Calculated properties

HfWCAl (R3m, No. 160); MACE-MPA-0 (machine-learned potential); elastic constant C44: 61.92 GPa; Poisson's ratio (Hill average): 0.318; longitudinal speed of sound in a polycrystal: 5.076 km/s; transverse speed of sound in a polycrystal: 2.622 km/s; elastic Debye temperature: 354.2 K
Al2NP (R3m, No. 160); GGA-PBEsol; elastic constant C44: 48.50 GPa; Poisson's ratio (Hill average): 0.297; Vickers hardness (empirical estimate): 8.058 GPa; longitudinal speed of sound in a polycrystal: 8.201 km/s; transverse speed of sound in a polycrystal: 4.406 km/s; elastic Debye temperature: 594.7 K
Ge7C (R3, No. 146); SevenNet-l3i5 (machine-learned potential); elastic constant C44: 17.16 GPa
Al4PAs2Sb (P3m1, No. 156); SevenNet-0 (machine-learned potential); elastic constant C44: 20.53 GPa; Poisson's ratio (Hill average): 0.323; Vickers hardness (empirical estimate): 3.966 GPa; longitudinal speed of sound in a polycrystal: 5.350 km/s; transverse speed of sound in a polycrystal: 2.734 km/s; elastic Debye temperature: 315.1 K
HfSSe (P3m1, No. 156); MACE-MPA-0+D3(BJ) (machine-learned potential); elastic constant C44: 9.99 GPa; Poisson's ratio (Hill average): 0.217
HgS (mercury(II) sulfide) (P63mc, No. 186), starting from P63mc structure 1; GGA-PBEsol; elastic constant C44: 13.28 GPa; Poisson's ratio (Hill average): 0.380; longitudinal speed of sound in a polycrystal: 3.270 km/s; transverse speed of sound in a polycrystal: 1.441 km/s; elastic Debye temperature: 164.4 K; vs experimental value: HgS (cinnabar, P3121): longitudinal speed of sound = 2.4 km/s, transverse speed of sound = 1.27 km/s; HgS (phase not stated): Debye temperature = 152 K (calorimetric, extrapolated to 0 K)
Cd6S3SeTe2 (P3m1, No. 156); GGA-PBEsol (remark: doubtful); elastic constant C44: 12.13 GPa; Poisson's ratio (Hill average): 0.390; longitudinal speed of sound in a polycrystal: 3.525 km/s; transverse speed of sound in a polycrystal: 1.499 km/s; elastic Debye temperature: 165.5 K
bcc elemental chromium; GGA-PBEsol (remark: doubtful); elastic constant C44: 95.12 GPa; Poisson's ratio (Hill average): 0.307; longitudinal speed of sound in a polycrystal: 7.654 km/s; transverse speed of sound in a polycrystal: 4.037 km/s; elastic Debye temperature: 603.8 K; vs experimental value: C44 = 100.8 GPa (bcc, single crystal, 298 K), Poisson's ratio = 0.21 (bcc), longitudinal speed of sound = 6.61 km/s, transverse speed of sound = 4.03 km/s (isotropic), Debye temperature = 630 K (calorimetric, low-temperature limit)
LuYOsMg (F-43m, No. 216); GGA-PBEsol; elastic constant C44: 32.70 GPa; Poisson's ratio (Hill average): 0.353; longitudinal speed of sound in a polycrystal: 3.784 km/s; transverse speed of sound in a polycrystal: 1.805 km/s; elastic Debye temperature: 220.2 K
ZrNb4C2N3 (R3m, No. 160); PET-MAD-S 1.6 (machine-learned potential); elastic constant C44: 156.9 GPa
ordered SnSe0.5Te0.5 (R-3m, No. 166), lattice parameters set to Pb2SeTe values; GGA-PBE; elastic constant C44: 31.80 GPa; Poisson's ratio (Hill average): 0.196; longitudinal speed of sound in a polycrystal: 3.347 km/s; transverse speed of sound in a polycrystal: 2.057 km/s; elastic Debye temperature: 211.9 K
InGaS2 (P-6m2); SevenNet-0+D3(BJ) (machine-learned potential); elastic constant C44: 10.01 GPa
KLi2AsO4 (I-42m, No. 121); SevenNet-l3i5 (machine-learned potential); elastic constant C44: 29.57 GPa; Poisson's ratio (Hill average): 0.260; longitudinal speed of sound in a polycrystal: 5.388 km/s; transverse speed of sound in a polycrystal: 3.067 km/s; elastic Debye temperature: 430.2 K
ordered Zr0.5Hf0.5N (P4/mmm, No. 123), lattice parameters set to ZrTiN2 values; PET-MAD-S 1.6 (machine-learned potential); elastic constant C44: 90.50 GPa; Poisson's ratio (Hill average): 0.292; longitudinal speed of sound in a polycrystal: 6.728 km/s; transverse speed of sound in a polycrystal: 3.649 km/s; elastic Debye temperature: 545.2 K
rock-salt yttrium monosulphide (Fm-3m, No. 225); optB88-vdW; elastic constant C44: 22.44 GPa; Poisson's ratio (Hill average): 0.301; longitudinal speed of sound in a polycrystal: 5.796 km/s; transverse speed of sound in a polycrystal: 3.092 km/s; elastic Debye temperature: 373.1 K; vs experimental value: C44 = 30 GPa, Poisson's ratio = 0.284 (NaCl type, polycrystal), longitudinal speed of sound = 5794 m/s (NaCl type, polycrystal), transverse speed of sound = 3.18 km/s (from the elastic constants, on a single crystal), Debye temperature = 358 K (single crystal, calorimetric, low-temperature specific heat)
HfTiSSe3 (P3m1, No. 156); PBE+D3(BJ); elastic constant C44: 16.87 GPa; Poisson's ratio (Hill average): 0.205
YMnGa (P4/nmm, No. 129); PET-OMat-S (machine-learned potential); elastic constant C44: 31.68 GPa; Poisson's ratio (Hill average): 0.294; longitudinal speed of sound in a polycrystal: 4.166 km/s; transverse speed of sound in a polycrystal: 2.250 km/s; elastic Debye temperature: 276.5 K
ordered Sn0.5Si0.5O2 (P-421m, No. 113); PET-MAD-S 1.6+D3(BJ) (machine-learned potential); elastic constant C44: 138.2 GPa; Poisson's ratio (Hill average): 0.260; longitudinal speed of sound in a polycrystal: 8.481 km/s; transverse speed of sound in a polycrystal: 4.832 km/s; elastic Debye temperature: 748.5 K
CdHgSe2 (P-4m2); MACE-MPA-0 (machine-learned potential); elastic constant C44: 19.55 GPa; Poisson's ratio (Hill average): 0.351; longitudinal speed of sound in a polycrystal: 2.963 km/s; transverse speed of sound in a polycrystal: 1.421 km/s; elastic Debye temperature: 151.9 K
TlGaSeTe (R3m); MACE-MPA-0+D3(BJ) (machine-learned potential); elastic constant C44: 10.73 GPa; Poisson's ratio (Hill average): 0.272
W4Ag (I4/m, No. 87); EAM (force field); elastic constant C44: 133.2 GPa; Poisson's ratio (Hill average): 0.295; longitudinal speed of sound in a polycrystal: 4.946 km/s; transverse speed of sound in a polycrystal: 2.666 km/s; elastic Debye temperature: 347.9 K
SnSi5 (P3m1, No. 156); DFT-LDA; elastic constant C44: 48.79 GPa
ordered Hg0.5Zn0.5S (P3m1, No. 156); Stillinger-Weber (force field); elastic constant C44: 23.02 GPa; Poisson's ratio (Hill average): 0.353; longitudinal speed of sound in a polycrystal: 4.485 km/s; transverse speed of sound in a polycrystal: 2.139 km/s; elastic Debye temperature: 254.5 K
Pb2SbCl (P3m1, No. 156); PET-MAD-S 1.6 (machine-learned potential); elastic constant C44: 0.60 GPa; Poisson's ratio (Hill average): 0.438